SrMnIrP2 (#119); r2SCAN meta-GGA; density of states within about 0.2 eV of the Fermi energy 0.510 states/eV per atom; polycrystalline shear modulus in the Voigt-Reuss-Hill approximation 52.12 GPa; VRH Young's modulus 132.4 GPa; C11 228.2 GPa; C12 78.37 GPa; C13 61.71 GPa
Mg2ZrLi (P4/mmm); WC; density of states within about 0.2 eV of the Fermi energy 0.767 states/eV per atom; average v_F 4.128 10⁵ m/s
Mg2Cd2ZnTe5 (#160); r2SCAN meta-GGA; θ_D^el 182.3 K
orthorhombic perovskite lanthanum gallate; HSE06 hybrid DFT; calculated minimum direct band gap 5.561 eV; vs measured: band gap 4.4 eV (orthorhombic perovskite)
ZrAgZn2 (#225); DFT (PBEsol); lowest optical-branch frequency at the BZ center (negative for an imaginary mode) 127.9 cm^-1
Ni2AgIn (#123); DFT (PBEsol); formation energy per atom 0.0 eV atom⁻¹
LaAu2Zn2B (#123); DFT (PBEsol); density of states within about 0.2 eV of the Fermi energy 0.606 states/eV per atom; polycrystalline shear modulus in the Voigt-Reuss-Hill approximation 46.78 GPa; VRH Young's modulus 123.8 GPa; C11 210.7 GPa; C12 85.15 GPa; C13 70.18 GPa
ScInN2 (P4/nmm); r2SCAN meta-GGA; cell parameter a 3.245 angstrom; unit-cell edge length c 9.182 angstrom; density 6.448 g/cm^3; average nearest-neighbour interatomic distance 2.249 angstrom
TiW3 (#71); r2SCAN meta-GGA (remark: without LO-TO splitting); highest phonon wavenumber at q = 0 (without LO–TO splitting) 303 cm^-1
PbLa2SnO6 (#146); HSE06 hybrid DFT; formation energy per atom -2.4 eV atom⁻¹
HfZr3CN3 (Pmm2); AM05; cell volume per atom 12 Å3/atom
Hf2ZrGa3 (#65), +2.25% biaxial strain in the (001) plane; HSE06 hybrid DFT; density of states within about 0.2 eV of the Fermi energy 0.557 states/eV per atom; elastic strain energy 11.14 meV atom⁻¹; average in-plane stress (σ_xx + σ_yy)/2 (tensile > 0) 4.173 GPa
Zr3Ti3Ge2As (#189), +2% biaxial strain in the (0001) plane; HISS (remark: doubtful); elastic strain energy 11.34 meV atom⁻¹
ordered Si0.5Ge0.125Sn0.375 (#25), +0.8% biaxial strain in the (010) plane; HSE06 hybrid DFT; cell volume per atom 26 Å3/atom
Rb2Li2OBr2 (#139); WC; calculated minimum direct band gap 2.080 eV
ZrO2 (Pca21); r2SCAN meta-GGA; ε(0) 26; vs measured: ZrO2 (phase not stated): static permittivity 25 (approximate value)
Y4SeS3Te2 (C2); DFT-LDA (remark: doubtful: it includes the strain energy of another functional's geometry); formation energy per atom -1.9 eV atom⁻¹
indium sulfide (#44), +2% uniaxial strain along [100], other dimensions held; DFT (PBEsol) (remark: without LO-TO splitting); highest phonon wavenumber at q = 0 (without LO–TO splitting) 347 cm^-1; vs measured: unstrained In2S3 (tetragonal defect spinel, I41/amd): highest zone-centre phonon 367 cm⁻¹ (Raman scattering)
Zr2CN (#156); r2SCAN meta-GGA; electrical resistivity at 300 K 19 μΩ cm
AlHf2Ti (#123), on the lattice of HgHf2Ti; HSE06 hybrid DFT; density of states within about 0.2 eV of the Fermi energy 0.739 states/eV per atom; average v_F 4.067 10⁵ m/s
CaAgPO4 (#82); MACE-MPA-0 (machine-learned potential); cell volume per atom 17 Å3/atom
ordered Co3Si0.5Ge0.5 (#225); DFT (PBEsol); magnetic moment 0.3 Bohr magnetons per atom
anticotunnite sodium sulfide; MACE-MPA-0+D3(BJ) (machine-learned potential); highest zone-center phonon frequency of the computed cell 273.3 cm^-1
Mg2Hg2Se3Te (P3m1), +1% biaxial strain in the (0001) plane; HSE06 hybrid DFT; calculated E_gap 0.8 eV
In2Ga4AsP3Sb2 (#5); r2SCAN meta-GGA; formation energy per atom -0.3 eV atom⁻¹
ordered Mg0.5Cd0.5Se (#31); DFT (PBEsol) (remark: without LO-TO splitting); highest phonon wavenumber at q = 0 (without LO–TO splitting) 270 cm^-1
Pt3In (#194); BEEF-vdW; cell volume per atom 17 Å3/atom; vs measured: Pt3In (Pm-3m): volume 15.86 Å³/atom (diffraction)
Sr2Mn2SnGe (#74); TASK (remark: not the ground state); density of states within about 0.4 eV of the Fermi energy 0.360 states/eV per atom; spin polarization around the Fermi energy -31.70 %; maximum atom-resolved spin moment 4.214 μB
Ag2ZnSnS4 (Pc); DFT-LDA (remark: doubtful: it includes the strain energy of another functional's geometry); formation energy per atom -0.4 eV atom⁻¹
InGa3N3Sb (#6); HSE06 hybrid DFT; calculated E_gap 0.0 eV
Cs4BeAs2 (#166); r2SCAN meta-GGA (remark: without LO-TO splitting); highest phonon wavenumber at q = 0 (without LO–TO splitting) 778 cm^-1
CsRb3Cu2O4 (Amm2); PBEsol+DMFT; largest long-lived d-shell local moment in the paramagnetic state 0.850 μB; largest instantaneous d-shell magnetic moment 0.988 μB